Calculated properties

crystal & symmetry & system & theory & enthalpy of formation [eV/atom] & observed \\
\hline
Ba$_{2}$AuI$_{2}$ & No. 164 & - & vdW-DF-cx & -1.21 & - \\
Cs$_{2}$Pd$_{2}$Pt & No. 156 & - & r2SCAN & -0.12 & - \\
AcPt & No. 63 & - & PBE & -1.13 & - \\
CaMgS$_{2}$ & No. 166 & - & r2SCAN & -2.04 & - \\
CeAs & Fm-3m & - & r2SCAN & -1.75 & formation enthalpy -68.9 kcal/mol (NaCl structure) \\
Ba$_{2}$Sr$_{2}$Cu$_{15}$ & No. 166 & - & PBE & 0.01 & - \\
D03 LaMg$_{3}$ & - & - & PBE & -0.14 & formation enthalpy -12.9 kcal/mol (298 K) \\
Mo$_{3}$Si$_{6}$H & No. 5 & spin-unpolarized & r2SCAN & -0.27 & - \\
BaSnI$_{4}$ & No. 12 & - & r²SCAN+rVV10 & -1.25 & - \\
ThIr$_{2}$B$_{2}$ & No. 70 & - & PBE & -0.73 & - \\
B1 scandium monosulphide & - & - & r2SCAN & -2.11 & formation enthalpy -413 kJ/mol (powder, 298 K, mass-loss Knudsen effusion) \\
Li$_{2}$ZnO$_{2}$ & No. 137 & - & r2SCAN & -1.82 & - \\
LiSrCuSe$_{2}$ & No. 62 & - & r²SCAN+rVV10 & -1.39 & - \\
PbCrO4 & I41/a & - & r²SCAN+rVV10 & -1.79 & PbCrO4 (monoclinic, P21/c): formation enthalpy -915 kJ/mol \\
LiIn(CN$_{2}$)$_{2}$ & No. 60 & - & r2SCAN & -0.29 & - \\
Na4SnO3 & Cc & - & r²SCAN+rVV10 & -1.56 & - \\
ThN2H2 & P21/m & - & r²SCAN+rVV10 & -1.05 & - \\
SmTmBC$_{2}$ & No. 107 & - & r2SCAN & -0.55 & - \\
Li$_{3}$AlTe$_{3}$ & No. 6 & - & r2SCAN & -0.96 & - \\
CsAs$_{4}$O$_{6}$F & No. 191 & - & vdW-DF3-opt2 & -1.50 & - \\
CaAg$_{2}$ & No. 74 & - & r2SCAN & -0.28 & formation enthalpy -72 kJ/mol (by solution calorimetry) \\
DyRhSi & Pnma & - & r2SCAN & -1.13 & - \\
ZnIn$_{2}$Te$_{2}$O$_{10}$ & No. 60 & - & HSE06+D3 & -1.34 & - \\
Li$_{2}$Ba$_{2}$Ge$_{3}$ & No. 63 & - & PBE & -0.49 & - \\
AuInCl$_{6}$ & No. 5 & - & r²SCAN+rVV10 & -0.92 & - \\
SmRu$_{2}$Be$_{2}$ & No. 139 & - & r2SCAN & -0.15 & - \\
ordered Li$_{2}$Hg$_{0.25}$Cd$_{0.75}$Cl$_{4}$ & No. 6 & - & r²SCAN+rVV10 & -1.73 & - \\
Ca$_{4}$Bi$_{2}$Se & No. 9 & - & r²SCAN+rVV10 & -1.38 & - \\
LuNi$_{4}$Cd & No. 216 & - & r²SCAN+rVV10 & -0.35 & - \\
Al4As3P & P3m1 & - & r2SCAN & -0.64 & - \\
bismuth scandium oxide & No. 148 & - & r²SCAN+D4 & -2.55 & - \\
HfGeAs & No. 129 & - & PBEsol & -0.73 & - \\